First-principles data

orthorhombic Ir1 N2 Pb2 Rh1 (Pmmm, no. 47) / r2SCAN+SOC / DOS within ~0.2 eV of EF: 0.399 states/eV per atom
Li2GaAlO4 (I-4) / PBEsol (remark: without LO-TO splitting) / highest Γ-point phonon frequency: 714 1/cm
cubic Au3 N1 Pd1 (Pm-3m, no. 221) / LDA / DOS within ~0.2 eV of EF: 0.140 states/eV per atom
wolframite-type MgMoO4 (P2/c) / MACE-MPA-0 (machine-learned potential) / GH: 49.54 GPa / aggregate Young's modulus Y (VRH): 131.1 GPa / polycrystalline Poisson's ratio ν (Hill average): 0.324 / polycrystalline longitudinal sound velocity: 6.516 km/s / shear sound speed (polycrystalline): 3.328 km/s / Debye temperature derived from elastic moduli: 493.2 K
orthorhombic Be4 Se1 Te3 (Amm2, no. 38), +1% biaxial strain in the (010) plane / PBEsol (remark: without LO-TO splitting) / highest Γ-point phonon frequency: 520 1/cm
ZrS2Br2 (C2/m), +2% biaxial strain in the (001) plane, other dimensions held / r2SCAN+D3(BJ) / calculated VBM–CBM gap: 1.69 eV
rhombohedral Al7 As3 P2 Sb2 (R3m, no. 160) / PBEsol / bulk modulus K: 68 GPa
monoclinic aluminum orthoniobate / B3PW91 / calculated lowest direct bandgap: 5.645 eV
orthorhombic Ge2 Si3 (Imma, no. 74) / r²SCAN / ΔHf: 0.01 eV/atom
trigonal In1 Lu1 O8 W2 (P-3m1, no. 164), on the lattice of ScInW2O8 / HSE12s / calculated lowest direct bandgap: 4.933 eV
monoclinic Cd1 Cu2 Ge1 Se3 Te1 (Cm, no. 8), +1% uniaxial strain along [010] / MACE-MPA-0 (machine-learned potential) (remark: without LO-TO splitting) / highest Γ-point phonon frequency: 224 1/cm
Co3Si (P63/mmc), +2.4% uniaxial strain along [0001] / HISS / DOS within ~0.2 eV of EF: 0.447 states/eV per atom / energy difference ΔE with respect to the unstrained lattice: 8.596 meV/atom / uniaxial stress (tension positive): 11.72 GPa
rhombohedral Co4 Ga3 Mn1 (R-3m, no. 166), -1.2% biaxial strain in the (0001) plane / SevenNet-0 (machine-learned potential) / mean atomic volume: 11.7 Å³ per atom
Ba2TiMnSe6 (P-3m1), +2.25% biaxial strain in the (0001) plane / HSE06 (remark: not the ground state) / magnetic moment: 0.30 μB/atom
rhombohedral Ga1 N2 Y1 (R3m, no. 160) / B3PW91 / calculated VBM–CBM gap: 2.71 eV
V3Mo5 (P4/mmm), at 16 GPa / MS-PBEl / calculated VBM–CBM gap: 0.00 eV
tetragonal Ag1 Cs1 O2 Rb4 Te1 (P4/mmm, no. 123) / PBEsol / mean atomic volume: 34.1 Å³ per atom
hexagonal lanthanum sesquioxide, +1.6% biaxial strain in the (10-10) plane / HSE06 / calculated lowest direct bandgap: 5.374 eV [lab value: La2O3 (C-form, Ia-3): optical gap = 5.6 eV (film, onset of strong absorption, UV absorption edge)]
monoclinic La1 Ni1 (P2_1/m, no. 11) / HSE06 / DOS within ~0.4 eV of EF: 0.665 states/eV per atom
orthorhombic Cd2 S3 Se2 Zn3 (Imm2, no. 44), +1% biaxial strain in the (010) plane / r²SCAN / mean atomic volume: 23.3 Å³ per atom
CuPtAl2 (Pmmm) / MACE-MPA-0 (machine-learned potential) (remark: doubtful: it relaxed to a cell whose proportions differ from the given one's by over 8%) / wavenumber of the lowest-lying optical phonon at the Brillouin zone centre (negative if imaginary): 88.46 1/cm
rhombohedral Ni1 Pt1 (R-3m, no. 166) / TM / mean atomic volume: 13.1 Å³ per atom
cubic zinc telluride, -1.5% biaxial strain in the (001) plane / r²SCAN (remark: doubtful) / average κL at 300 K: 20.79 W/m·K / average κL at 300 K (isotopically pure): 21.76 W/m·K [lab value: unstrained ZnTe (F-43m): thermal conductivity = 0.18 W/(cm K) (300 K, lattice part)]
rhombohedral Cd4 Mg1 S2 Se3 (R3m, no. 160) / r2SCAN+rVV10 / calculated lowest direct bandgap: 1.320 eV
hexagonal molybdenum monoarsenide (P6_3/mmc, no. 194) / PBEsol (remark: without LO-TO splitting) / highest Γ-point phonon frequency: 314 1/cm
RhSi2 (Fm-3m) / LDA / DOS within ~0.4 eV of EF: 0.329 states/eV per atom
tetragonal Ag2 Li1 S4 Sb1 (I-4, no. 82), +0.5% uniaxial strain along [110] / HSE06 / mean atomic volume: 23.6 Å³ per atom
wolframite nickel tungsten oxide, -2% biaxial strain in the (001) plane / r²SCAN (remark: not the ground state; without LO-TO splitting) / highest Γ-point phonon frequency: 891 1/cm [lab value: unstrained NiWO4 (monoclinic wolframite, P2/c): highest zone-centre phonon = 892 cm⁻¹ (single crystal, 300 K, polarized Raman scattering)]
tetragonal Mg1 Sn2 Y1 (P4/mmm, no. 123) / vdW-DF / DOS within ~0.2 eV of EF: 0.494 states/eV per atom / average band velocity magnitude at EF: 7.114 10⁵ m/s
tetragonal Mo2 P1 Si1 (P4mm, no. 99) / PBEsol / wavenumber of the lowest-lying optical phonon at the Brillouin zone centre (negative if imaginary): 204.2 1/cm / ρab (phonon-limited, 300 K): 17.06 μΩ-cm / phonon-induced electrical resistivity in the c direction at 300 K: 14.84 μΩ-cm / e-ph coupling constant: 0.346 / conduction-electron mean free path at 300 K: 8.422 nm
rhombohedral Al1 V1 (R-3m, no. 166) / PBEsol / DOS within ~0.2 eV of EF: 0.987 states/eV per atom / average band velocity magnitude at EF: 3.103 10⁵ m/s / energy difference ΔE with respect to the Cmmm phase: 181.1 meV/atom
PbSn2ZnS4 (Cm), -1.5% biaxial strain in the (100) plane / PBEsol / calculated VBM–CBM gap: 0.62 eV